Computed values

With LAK, we obtain for CsRbSnClI₅ [Imm2] (remark: doubtful: it includes the strain energy of another functional's geometry) a ΔEf of -1.29 eV/atom. Calculations on CdGeTi₂O₆ [R3] with SevenNet-l3i5 (machine-learned potential) yield a ΔEf of -2.23 eV/atom. Calculations on PbZnTe2 [P-6m2] with PBEsol+D3 (remark: doubtful: it includes the strain energy of another functional's geometry) yield a ΔEf of -0.06 eV/atom. Calculations on BaCa₂PbO [P4/mmm] with WC yield a ΔEf of -1.58 eV/atom. With DFT (PBE), we obtain for GaAlNP [P3m1] a ΔEf of -0.49 eV/atom. With DFT (PBE), we obtain for SrGeTi2O6 [P4mm] (remark: doubtful: it includes the strain energy of another functional's geometry) a ΔEf of -2.65 eV/atom. With SevenNet-0+D3(BJ) (machine-learned potential), we obtain for LaSbAl₂O₆ [R32] a ΔEf of -2.77 eV/atom. With DFT (LDA), we obtain for Ge₂BiSb₃Te₈ [Pm] (remark: doubtful: it includes the strain energy of another functional's geometry) a ΔEf of 0.00 eV/atom. Calculations on SnGeSiCO₈ [Imm2] with DFT (PBEsol) yield a ΔEf of -1.58 eV/atom. With PET-OMat-S (machine-learned potential), we obtain for CuRuMoNi [F4̄3m] a ΔEf of 0.16 eV/atom. Calculations on AsAlN₂ [P3m1] with AM05 yield a ΔEf of -0.31 eV/atom. With DFT (PBE), we obtain for Sr₂ZrTiO₆ [Fm3̄m] (remark: doubtful: it includes the strain energy of another functional's geometry) a ΔEf of -3.18 eV/atom. With DFT (PBEsol), we obtain for GeSiSb₂O [Cc] a ΔEf of -0.38 eV/atom. Calculations on WReS₂Se₂ [Pm] with r2SCAN+D3(BJ) yield a ΔEf of -0.55 eV/atom. Calculations on L12 Ag₃Au [Pm3̄m] with DFT (r2SCAN) yield a ΔEf of -0.06 eV/atom. With DFT (PBE), we obtain for rutile HfO₂ a ΔEf of -3.53 eV/atom. When HfO2 (P21/c) is measured, the formation enthalpy is -1145 kJ/mol, or -3.955 eV/atom (298 K, Barin thermochemical tables). With DFT (PBE), we obtain for TaW₂MoSe₈ [P6̄m2] (remark: doubtful: it includes the strain energy of another functional's geometry) a ΔEf of -0.62 eV/atom. With SCAN, we obtain for CaSnZr₂Se₆ [P4/mmm] (remark: doubtful: it includes the strain energy of another functional's geometry) a ΔEf of -1.03 eV/atom. Calculations on NaReO₄ [I4₁/amd] with DFT (LDA) (remark: doubtful: it includes the strain energy of another functional's geometry) yield a ΔEf of -2.05 eV/atom. Experimentally, NaReO4 (I41/a) has a formation enthalpy of -249.4 kcal/mol (298 K). Calculations on Na2AgCuO4 [Amm2] with DFT (PBE) yield a ΔEf of -0.83 eV/atom. With WC, we obtain for MnCo₂NiAl₄ [Cmmm] (Cmmm-ordered, unlike-pair fraction 43%) (remark: doubtful: it includes the strain energy of another functional's geometry) a ΔEf of -0.50 eV/atom. With DFT (PBE), we obtain for Sn₇Si₅ [C2] (remark: doubtful: it includes the strain energy of another functional's geometry) a ΔEf of 0.15 eV/atom. Calculations on orthorhombic LuNiO₃ with PBE+U yield a ΔEf of -2.55 eV/atom. Calculations on LiAlS₂ [R3m] with DFT (PBEsol) yield a ΔEf of -1.15 eV/atom. With SevenNet-0 (machine-learned potential), we obtain for Ba₂LaTaO₆ [R3̄] a ΔEf of -3.14 eV/atom. With DFT (PBE), we obtain for WReO₆ [P4/mmm] (remark: doubtful) a ΔEf of -1.90 eV/atom. With DFT (PBEsol), we obtain for PbSiGe2 [P3m1] (remark: doubtful: it includes the strain energy of another functional's geometry) a ΔEf of 0.27 eV/atom. With DFT (LDA), we obtain for Ni3Au3Sn2 [Pmm2] (remark: doubtful: it includes the strain energy of another functional's geometry) a ΔEf of -0.02 eV/atom. With DFT (PBE), we obtain for TaAlN₂ [P3̄m1] a ΔEf of -0.96 eV/atom. Calculations on TiWO₅ [I4mm] with DFT (PBEsol) yield a ΔEf of -2.43 eV/atom. Calculations on CoSi [F4̄3m] with revPBE yield a ΔEf of 0.41 eV/atom. In the lab, CoSi (FeSi type, P213) shows a formation enthalpy of -0.52 eV/atom. Calculations on NbZrO₄ [Pmn2₁] with DFT (PBE) (remark: doubtful: it includes the strain energy of another functional's geometry) yield a ΔEf of -2.86 eV/atom.